With GW (G0W0@PBE), we obtain for PbSnO3 [P4mm] a calculated direct gap E_g,dir of 3.997 eV. As measured, PbSnO3 (Fd-3m) has a band gap of 2.8 eV (powder, UV-vis diffuse reflectance).
Calculations on WAlN2 [Pmm2] with PET-OMat-S (machine-learned potential) (remark: without LO-TO splitting) yield a highest phonon wavenumber at q = 0 (without LO–TO splitting) of 608 cm-1.